Calculated properties

- CrLaH₆ in R3̄m: r2SCANh largest on-site spin moment 2.218 μB
- α-titanium in P6₃/mmc: DFT-PBEsol V/N 16.6 Å³/atom [lab value: volume = 17.64 Å³/atom (diffraction)]
- PtSrTeO₆ in P312: N12 static dielectric constant κ 8.9
- Pt2Al3 in P-3m1, -1% uniaxial strain along [11-20]: DFT-PBEsol near-Fermi-level density of states (DOS, window half-width ≈ 0.2 eV) 0.172 states/eV per atom, elastic strain energy 1.109 meV per atom, axial stress under uniaxial loading (tensile positive) -1.982 GPa
- InRuO3 in Pnma: TM heat of formation -1.21 eV atom⁻¹
- NbRuCoGa in F-43m: PET-OMat-S (machine-learned potential) V/N 14.3 Å³/atom
- In₃LuC₃ in P6₃/mmc: HISS calculated lowest direct band-gap energy E_dir 1.525 eV
- Au₂PtMg₃ in P4/mmm: DFT (LDA) near-Fermi-level density of states (DOS, window half-width ≈ 0.2 eV) 0.316 states/eV per atom, Voigt–Reuss–Hill shear modulus 44.55 GPa, Hill-averaged Young's modulus 118.6 GPa, C11 141.9 GPa, C12 106.0 GPa, C13 104.2 GPa
- C₁₀H₈N₂ in P2₁/c, uniaxially strained by +3% along [001]: rVV10 conduction-band effective mass 4.45 m₀
- rock salt hafnium nitride: DFT-r2SCAN crystal density 13.93 g/cm^3, average nearest-neighbor distance 2.256 angstrom, a 4.511 angstrom, average of the 6 shortest interatomic distances from the Hf site 2.256 angstrom [lab value: density = 13.94 g/cm³ (fcc), a = 4.52 Å (fcc)]
- KMnCl3 in Pm-3m, -3% biaxial strain in the (111) plane, other dimensions held: HISS largest on-site spin moment 4.563 μB, elastic strain energy 12.83 meV per atom, average in-plane stress (tensile positive) -2.869 GPa [lab value: unstrained KMnCl3 (α, Pnma): ordered moment = 4.6 μB (for Mn)]
- CsRbBrI in P4/mmm: r2SCAN+D4 lowest Γ-point phonon frequency excluding acoustic modes (imaginary reported as negative) 26.11 cm-1
- Co₂SrSiGe in I4mm, at the lattice parameters of SrRh₂SiGe: PBEsol+SOC calculated E_gap 0.00 eV
- TaCu3 in Fm-3m: AM05 near-Fermi-level density of states (DOS, window half-width ≈ 0.2 eV) 0.362 states/eV per atom, Fermi-surface average of v_F 4.627 10⁵ m/s
- LaPd4Ga in Cmmm: r2SCAN+rVV10 calculated E_gap 0.00 eV
- Cu₇Nb₆ in R3̄m: DFT-PBEsol K_0 186 GPa
- carbon dioxide in R3̄c, under 4 GPa pressure: PET-OMAD-S+D3(BJ) (machine-learned potential) (remark: without LO-TO splitting) highest Γ-point phonon frequency 2404 cm-1 [lab value: CO2 (alpha-CO2 (cubic), Pa-3): highest zone-centre phonon = 2344 cm⁻¹ (film, 65 K, infrared transmission spectroscopy)]
- NiPdCoFe in P2/m: SevenNet-l3i5 (machine-learned potential) K_0 194 GPa
- AgSn2InTe4 in Imma, Imma order with 62% unlike pairs: TM (remark: doubtful: it includes the strain energy of another functional's geometry) total energy with respect to the P2/m-ordered phase 25.76 meV per atom
- Sn₂NbTaSe₆Te₂ in P3m1: r2SCAN+rVV10 crystal density 6.746 g/cm^3, average nearest-neighbor distance 2.687 angstrom, a 3.718 angstrom, length of lattice vector c 51.01 angstrom, average of the 6 shortest interatomic distances from the Sn site 2.687 angstrom
- HfRhIn5 in P4/mmm, at 0.5 GPa: DFT (LDA) calculated E_gap 0.00 eV
- MnScCl₅ in C2/c, up-up-down-down spin configuration: PBEsol+U largest on-site spin moment 4.405 μB, energy relative to the ferromagnetically initialized state -1.040 meV per Mn atom
- MoWFe2As4 in Pm: vdW-DF2 (remark: doubtful: it includes the strain energy of another functional's geometry) heat of formation 0.18 eV atom⁻¹
- BeZn3Se4 in P-43m, +3% uniaxial strain along [001]: GLLB-SC calculated E_gap 2.91 eV